When Sc3In2GaN6 in C2/m, No. 12 is calculated with DFT-HSE06, the theoretical smallest valence-to-conduction band gap at the same k-point is 1.487 eV.
When cristobalite-type boron arsenate in I-4, No. 82 is calculated with PBE0@PBE, the theoretical smallest valence-to-conduction band gap at the same k-point is 7.677 eV.
We ran DFT-PBE on the (100) face of K4OI2 in I4/mmm, No. 139 (film thickness 13.4 Å) and found that its theoretical smallest valence-to-conduction band gap at the same k-point is 1.048 eV.
We ran HSE06@PBE on the (010) face of Au2O3 (gold(III) oxide) in Fdd2, No. 43 (film thickness 12.8 Å) (remark: doubtful: the step to a band edge, which was taken from another method's bands, may not hold here) and found that its theoretical smallest valence-to-conduction band gap at the same k-point is 1.185 eV.
When the (100) face of HfO2 (hafnium oxide) in Pca21, No. 29 (film thickness 5.2 Å) is calculated with DFT (LDA), the theoretical smallest valence-to-conduction band gap at the same k-point is 3.948 eV. Measurements on bulk HfO2 (monoclinic, P21/c) find a smallest direct gap of 5.61 eV (powder, 300 K, diffuse reflectance).
When a sheet of AlCl3 in C2/m (2 layers) is calculated with PBE0@PBE, the theoretical smallest valence-to-conduction band gap at the same k-point is 7.695 eV.
When the (001) surface of MgO in Fm-3m (8.4 Å film) is calculated with HSE03, the theoretical smallest valence-to-conduction band gap at the same k-point is 4.688 eV. As measured, bulk MgO (Fm-3m) has a band gap of 7.7 eV (approximate).
When the (010) surface of SnGe2C3 in Imm2 (10.0 Å film, hydrogen-capped) is calculated with HSE06@PBE, the theoretical smallest valence-to-conduction band gap at the same k-point is 2.779 eV.
We ran HSE06@PBE on Ge2N2O in Cmc21, No. 36 and found that its theoretical smallest valence-to-conduction band gap at the same k-point is 4.097 eV.
We ran DFT-PBEsol on the (001) face of B-tantalum pentoxide (film thickness 13.4 Å) and found that its theoretical smallest valence-to-conduction band gap at the same k-point is 2.824 eV. Experimentally, bulk Ta2O5 (Amm2) has a band gap of 4.0 eV (powder, diffuse reflectance).
We ran HSE06@PBE on the (100) face of CsCNO in Pnma, No. 62 (film thickness 11.7 Å) and found that its theoretical smallest valence-to-conduction band gap at the same k-point is 5.662 eV.
We ran HSE06@PBE on a sheet of BiSbS2I2 in Pmc21 (2 layers) and found that its theoretical smallest valence-to-conduction band gap at the same k-point is 2.323 eV.
We ran HSE06@PBE on Al5GaN6 in P31m and found that its theoretical smallest valence-to-conduction band gap at the same k-point is 5.119 eV.
We ran HSE06@PBE on ordered PbSn0.5Ge0.5S2 in Pm, No. 6 and found that its theoretical smallest valence-to-conduction band gap at the same k-point is 1.606 eV.
When a (11-20) surface slab of Na2HCl (roughly 7 Å in thickness, a {110} face of the cubic parent, outermost chlorine substituted with iodine) is calculated with SCAN, the theoretical smallest valence-to-conduction band gap at the same k-point is 4.006 eV.
When a sheet of GeBiSbTe4 in R3m (1 layer) is calculated with DFT-HSE06, the theoretical smallest valence-to-conduction band gap at the same k-point is 0.809 eV. Experimentally, bulk GeBiSbTe4 (trigonal, R-3m) has a band gap of 0.2 eV.
When α-GeSe in Pnma is calculated with DFT (LDA), the theoretical smallest valence-to-conduction band gap at the same k-point is 0.823 eV. Experiment gives it a smallest direct gap of 1.21 eV (orthorhombic layered, 300 K, photoreflectance).
When a 2D sheet of 3R-tungsten disulfide in R3m, No. 160 (3L) is calculated with HSE06@PBE, the theoretical smallest valence-to-conduction band gap at the same k-point is 2.261 eV. As measured, bulk WS2 (3R, R3m) has a smallest direct gap of 2.06 eV (77 K, A exciton transition energy, exciton binding not added).
When the (11-20) surface of CdPbSSe in R3m (4.1 Å film) is calculated with DFT-PBE, the theoretical smallest valence-to-conduction band gap at the same k-point is 2.219 eV.
We ran DFT (LDA) on a (110) surface slab of GaP (gallium phosphide) (~8 Å thick, outermost P replaced by As) and found that its theoretical smallest valence-to-conduction band gap at the same k-point is 1.547 eV.
When the (100) face of ordered Sn0.25Si0.75 in P2/m, No. 10 (11.4-Å-thick slab passivated with hydrogen) is calculated with HSE06@PBE, the theoretical smallest valence-to-conduction band gap at the same k-point is 1.250 eV.
We ran LDA (VWN) on a 2D sheet of Sb2Se2Te in R3m, No. 160 (2L) and found that its theoretical smallest valence-to-conduction band gap at the same k-point is 0.406 eV.
When ZrSiO4 (zirconium silicate) in I41/amd, No. 141 is calculated with DFT (LDA), the theoretical smallest valence-to-conduction band gap at the same k-point is 5.120 eV.
We ran PBE+D3(BJ) on the (11-20) face of ordered Mg0.25Cd0.25Zn0.5S in P3m1, No. 156 (film thickness 9.8 Å) and found that its theoretical smallest valence-to-conduction band gap at the same k-point is 2.480 eV.